Calculations on Mo₂Co (space group Fm3̄m) with SevenNet-0 (machine-learned potential) (remark: without LO-TO splitting) yield a maximum zone-center phonon frequency (no LO-TO splitting) of 150 cm-1.

With DFT-PBEsol, we obtain for vacancy-ordered double perovskite Cs2PtCl6 (space group Fm-3m) (+1% uniaxial strain along [111]) a length of lattice vector a of 10.22 Å, a volumetric mass density of 4.196 g cm⁻³, a mean NN distance of 2.608 Å, a shortest bond length from Pt to its first coordination sphere of 2.323 Å, a maximum distance from Pt to its first-shell neighbors of 2.323 Å and an average Poisson strain of -0.196 %. Measurements on unstrained Cs2PtCl6 (Fm-3m) find a = 10.19 Å (powder) and a density of 4.197 g/cm³.

With DFT-HSE06, we obtain for InAlO₃ (space group R3c) a calculated minimum vertical band gap of 3.878 eV.

Calculations on WMo₃Ir₂Pt₂ (space group Pmm2) with PET-OMAD-S (machine-learned potential) yield an arithmetic mean of the Voigt and Reuss shear moduli of 146.0 GPa and a Young's modulus E in the Hill approximation of 378.2 GPa.